First-principles data

According to PBE, R-MnO2 (+3% biaxial strain parallel to (001), zero out-of-plane strain) (remark: doubtful) has a CBM effective mass of 2.22 m_e.

According to PET-MAD-S 1.6 (machine-learned potential), ZrSiO4 (space group Cmmm) has a V/N of 10.3 Å³ per atom. Measurements on ZrSiO4 (I41/amd) find a volume of 10.99 Å³/atom (diffraction).

According to PBEsol, ZrTaSi2 (space group R-3m) has a density of 7.686 g cm⁻³, an avg. NN distance rNN of 2.585 Å, a lattice constant a of 3.691 Å, a unit-cell edge length c of 18.04 Å and a Zr-site bond length averaged over the 6 nearest neighbours of 2.655 Å.

At the LDA+U level, Mn2P2S3Se3 (space group Cm) shows a magnetic moment per atom of 0.00 μB per atom.

According to SevenNet-l3i5 (machine-learned potential), PdCoSbAs (space group Pmm2) has a V/N of 17.3 Å³ per atom.

According to MACE-MPA-0 (machine-learned potential), NaGe5 (space group P-421m) (-2% [110] uniaxial strain) has an energy difference ΔE with respect to the unstrained lattice of 2.435 meV/atom and a σ (uniaxial, tension positive) of -1.792 GPa.

According to PBE, HgZn2Sn3P6 (space group P-4m2) (-1.5% biaxial strain in the (001) plane) has an energy difference ΔE with respect to the unstrained lattice of 3.266 meV/atom and an average in-plane stress (σxx + σyy)/2 (tensile > 0) of -1.454 GPa.

According to r2SCAN+D3(BJ), Ga5As4Sb (space group Cm) (remark: doubtful: it includes the strain energy of another functional's geometry) has an E_form of -0.38 eV atom⁻¹.

At the PBE+SOC level, L12 Au3Ag (space group Pm-3m) shows an average DOS within approximately ±0.2 eV of the Fermi level of 0.280 states/eV per atom and an average vF of 9.332 10⁵ m/s.

At the HSE06@PBE level, GaAlO3 (space group R3m) (-2% uniaxial strain along [1-100]) shows a calculated energy gap of 3.68 eV. When GaAlO3 (alloy, R-3c) is measured, the band gap is 6.45 eV (film, XPS energy-loss onset).

At the PBEsol level, LiLaCdP2 (space group Pmmm) (at 10 GPa) shows a V/N of 17.2 Å³ per atom.

According to PET-OMat-S (machine-learned potential), CoPtB (space group Ima2) has a min. optical phonon freq. at Γ (imag. as negative) of 28.84 cm^-1.

According to PBEsol, hcp Ru (space group P63/mmc) (at p = 16 GPa) has a lattice constant a of 2.654 Å, a unit-cell edge length c of 4.189 Å, a density of 13.14 g cm⁻³, an avg. NN distance rNN of 2.595 Å, a shortest Ru–neighbor distance in the first coordination shell of 2.595 Å and a longest Ru–neighbour distance in the first coordination sphere of 2.654 Å. When Ru (hcp, P63/mmc) at ambient pressure is measured, a = 2.699, c = 4.273 Å and the density is 12.1 g/cm³ (298 K).

At the LDA level, FeCdOS (space group R3m) shows a magnetic moment per atom of 0.95 μB per atom.

At the PBEsol level, ZnAg2C4N4S4 (space group C2/c) (+1.5% [100] uniaxial strain) shows a calculated energy gap of 3.04 eV.

At the PBEsol level, ZnMg2O3 (space group P-3m1) (ε_biax = +1% in the (0001) plane) (remark: without LO-TO splitting) shows a maximum zone-center phonon frequency (no LO-TO splitting) of 604 cm^-1.

At the PBEsol+D3(BJ) level, Ga5In2As7 (space group Cm) (ordered, space group Cm, 33% unlike pairs) (remark: doubtful: it includes the strain energy of another functional's geometry) shows an energy difference ΔE with respect to the Cm arrangement having 48% dissimilar-atom pairs of 2.039 meV/atom.

According to PBE+D3, BaS (space group P63/mmc) (+1.6% uniaxial strain along [1-100]) has a V/N of 33.2 Å³ per atom. As measured, unstrained BaS (Fm-3m) has a volume of 32.58 Å³/atom (diffraction).

At the AM05 level, cubic ScK3F6 shows a calculated energy gap of 6.51 eV.

According to PBE, Ti5PbBa4O15 (space group P4/mmm) (-1% [110] uniaxial strain) has a calculated minimum direct band gap of 1.913 eV.

According to HSE06@PBE, SnHfO4 (space group P21/c) (+3% [001] uniaxial strain) has a calculated minimum direct band gap of 4.269 eV.

According to LDA, SrO2 (space group I4/mmm) (at p = 4 GPa) has a V/N of 12.6 Å³ per atom. In experiments on SrO2 (I4/mmm) at ambient pressure, the volume is 13.76 Å³/atom (diffraction).

At the AM05 level, Cu3N (space group Pm-3m) shows a V/N of 13.6 Å³ per atom. Experimentally, it has a volume of 13.87 Å³/atom (diffraction).

At the r²SCAN level, VTa3O10 (space group Pm) (at p = 5 GPa) shows a calculated minimum direct band gap of 1.980 eV.

According to r²SCAN, Ti2Si3C5 (space group R3m) (+1.6% [1-100] uniaxial strain) has an average Poisson strain of -0.332 %.

At the WC level, MoTaC2 (space group R-3m) shows an average DOS within approximately ±0.2 eV of the Fermi level of 0.448 states/eV per atom and an average vF of 5.657 10⁵ m/s.

According to PET-MAD-S 1.6+D3(BJ) (machine-learned potential), Hf3TiS4Se4 (space group P3m1) has a G_Hill of 20.78 GPa, an E_Hill of 50.21 GPa, an elastic stiffness constant C11 of 128.0 GPa, an elastic stiffness constant C12 of 26.25 GPa, an elastic stiffness constant C13 of 10.13 GPa and an elastic stiffness constant C33 of 17.39 GPa.

At the GFN1-xTB (tight binding) level, SiSn (space group Pmma) (-3% [010] uniaxial strain) (remark: without LO-TO splitting) shows a maximum zone-center phonon frequency (no LO-TO splitting) of 459 cm^-1.

According to PBE, InGa3Al2N6 (space group P3m1) (-2.4% biaxial strain in the (0001) plane) has a hole effective mass mh* harmonically averaged over directions of 0.587 m_e, an energy difference ΔE with respect to the unstrained lattice of 16.91 meV/atom and an average in-plane stress (σxx + σyy)/2 (tensile > 0) of -9.586 GPa.

At the PBE level, Fe3Y (space group R-3m) (+1.6% biaxial strain parallel to (0001), zero out-of-plane strain) shows a magnetic moment per atom of 1.47 μB per atom. As measured, unstrained Fe3Y (R-3m) has a net moment of 1.22 μB/atom (at a low temperature).

At the PBE level, Co12MoNb3 (space group P4/mmm) (ε_biax = +1% in the (001) plane) shows a strain component in the direction normal to (001) of -0.899 %.

According to HSE06, CeLa3O4 (space group Amm2) (at p = 15 GPa) has a largest local spin magnetic moment μ_spin of 0.811 μ_B.